First-principles data

| compound | symmetry | system | experiment | method | remark | result |
|---|---|---|---|---|---|---|
| CsAg3Se2 | C2/m | - | volume 26.02 Å³/atom (diffraction) | DFT-PBE | - | V/N 27.2 Å^3/atom |
| LiCoP2O7 | P2_1 | - | - | r²SCAN+U | - | total magnetic moment per atom 0.00 μB/atom |
| L10 VPt | - | - | - | DFT (r2SCAN) | - | shear modulus μ 137 GPa; Young's modulus (Y) 341 GPa |
| CeCoCu | Cmcm | - | - | DFT (r2SCAN) | - | V/N 16.4 Å^3/atom |
| CaFeO(PO4) | P2_1/c | - | - | DFT (r2SCAN) | - | total magnetic moment per atom 0.00 μB/atom |
| Mn2PtAg5B2 | Pmmn | - | - | DFT (r2SCAN) | - | ρ_calc 10.49 g/cm3; energy relative to competing phases 54 meV/atom; cohesive energy of the solid 4.09 eV atom⁻¹; DOS at the Fermi level 0.35 per eV per atom |
| Ba5SrO2(CO4)2 | Pmc2_1 | - | - | DFT (r2SCAN) | - | ρ_calc 5.65 g/cm3; energy relative to competing phases 69 meV/atom; cohesive energy of the solid 5.63 eV atom⁻¹ |
| NaMn3O6 | Cmcm | element: Na | - | DFT (r2SCAN) | - | mean binding energy of the Na 3.14 eV per atom; mean voltage for removing all the Na 3.14 V; swelling with the Na, against the emptied crystal 11.1 %; energy above rivals with all the Na removed 79 meV per atom; mean voltage of taking out all its Na 3.14 V |
| AgBiS2 | P-3m1 | - | - | r²SCAN+D4 | - | total magnetic moment per atom 0.00 μB/atom |
| RbCo2O4 | P2_1/m | - | - | DFT (r2SCAN) | the magnetic order is undecided | total magnetic moment per atom 0.14 μB/atom |
| Au3In | I4/mmm | - | Au3In (Pmmn): volume 17.98 Å³/atom (diffraction) | DFT (r2SCAN) | - | V/N 18.4 Å^3/atom |
| WMoO5Cl2 | P-1 | - | - | r²SCAN+rVV10 | - | shear modulus μ 25 GPa; Young's modulus (Y) 61 GPa |
| AuTaS3 | Cmcm | - | - | DFT (r2SCAN) | - | enthalpy of formation -0.73 eV atom⁻¹ |
| CuSn | P-6m2 | - | CuSn (P63/mmc): volume 19.33 Å³/atom (diffraction) | r²SCAN+rVV10 | - | V/N 19.9 Å^3/atom |
| silver diphosphide | P2_1/c | - | volume 18.76 Å³/atom (diffraction) | hybrid DFT (HSE06) | - | V/N 19.0 Å^3/atom |
| BaIrBiF | P4/nmm | - | - | DFT (r2SCAN) | - | total magnetic moment per atom 0.00 μB/atom |
| Rb2PbBr2Cl4 | I4/mmm | - | - | hybrid DFT (HSE06) | - | calculated Eg^dir 1.67 eV |
| La2U2O9 | P-3m1 | - | - | DFT (r2SCAN) | - | shear modulus μ 52.3 GPa; Young's modulus (Y) 142 GPa |
| HfPt8 | I4/mmm | - | - | DFT (r2SCAN) | - | ρ_calc 20.51 g/cm3; energy relative to competing phases -34 meV/atom; cohesive energy of the solid 6.32 eV atom⁻¹; DOS at the Fermi level 0.93 per eV per atom |
| Eu2OI2 | Ibam | - | - | DFT (r2SCAN) | - | ρ_calc 6.19 g/cm3; energy relative to competing phases -10 meV/atom; cohesive energy of the solid 4.30 eV atom⁻¹; DOS at the Fermi level 0.06 per eV per atom |
| Rb2CrCl4 | I4/mmm | - | - | r²SCAN+U | - | enthalpy of formation -1.89 eV atom⁻¹ |
| Sr2SiSe4 | Ama2 | - | - | HSEsol | - | calculated bandgap energy 3.41 eV |
| MgNb2B6 | P6/mmm | - | - | DFT (r2SCAN) | - | total magnetic moment per atom 0.00 μB/atom |
| CsCO | I4/mmm | - | - | DFT (r2SCAN) | - | enthalpy of formation -0.94 eV atom⁻¹ |
| LiTa3B6 | Amm2 | - | - | DFT-PBE | - | enthalpy of formation -0.04 eV atom⁻¹ |
| EuCr2B6 | Immm | - | - | DFT-PBE | - | enthalpy of formation -0.52 eV atom⁻¹ |
| Pt3Cd | I4/mmm | - | - | DFT (r2SCAN) | - | total magnetic moment per atom 0.00 μB/atom |
| vacancy-ordered double perovskite cesium tellurium iodide | - | - | - | optB86b-vdW | - | V/N 44.1 Å^3/atom |
| NaMgBi | Pnma | - | - | DFT-PBE | - | total magnetic moment per atom 0.00 μB/atom |
| Sr2AlPaO6 | I4/m | - | - | hybrid DFT (HSE06) | - | calculated Eg^dir 5.39 eV |
| TiCoH3 | Cmcm | - | - | DFT-PBEsol | - | enthalpy of formation -0.41 eV atom⁻¹ |
| Fe2CoH | Immm | - | - | DFT (r2SCAN) | - | total magnetic moment per atom 1.77 μB/atom |